{"formula": "Zr3IrN", "sg": "Cmcm", "xc": "r2SCAN meta-GGA", "number of electrons in occupied 4d states per Zr atom": 2.8, "DOS-weighted average of E − E_F over occupied Zr 4d states [eV]": -2.51, "number of electrons in occupied 5d states per Ir atom": 7.9, "DOS-weighted average of E − E_F over occupied Ir 5d states [eV]": -3.22, "number of electrons in occupied 2p states per N atom": 4.1, "DOS-weighted average of E − E_F over occupied N 2p states [eV]": -4.76}
{"formula": "C3H19NNa2O12P2", "sg": "P-1", "xc": "r2SCAN+rVV10", "atomic volume [Å³ per atom]": 8.2, "observed": "volume 8.58 Å³/atom (293 K, diffraction)"}
{"formula": "Fe14CoAl", "sg": "Cmmm", "xc": "r2SCAN meta-GGA", "distance between nearest iron atoms [Å]": 2.44, "shortest Fe–Co bond length [Å]": 2.46, "shortest Fe–Al bond length [Å]": 2.48}
{"formula": "KLaZnS3", "sg": "Pnma", "xc": "r2SCAN meta-GGA", "m_e* [mₑ]": 1.50}
{"formula": "orthorhombic LaYO3", "xc": "r2SCAN meta-GGA", "average QTAIM charge of La [e]": 2.10, "average QTAIM charge of Y [e]": 2.20, "average QTAIM charge of O [e]": -1.43}
{"formula": "La2Ir4As3P", "sg": "P-4m2", "xc": "r2SCAN meta-GGA", "abs. cross section per particle volume (small sphere in water, 400–700 nm) [μm²/μm³]": 13, "abs. cross section per particle volume (small sphere in water, 700–1350 nm) [μm²/μm³]": 6.3}
{"formula": "AgAlSiS4", "sg": "I-4", "xc": "r2SCAN meta-GGA", "hole eff. mass (ab plane) [mₑ]": 2.0, "m_h* (∥ c) [mₑ]": 3.2}
{"formula": "Fe2Ni6Ga", "sg": "C2/m", "xc": "r2SCAN meta-GGA", "shortest Fe–Ni bond length [Å]": 2.41, "shortest Ni–Ga bond length [Å]": 2.46}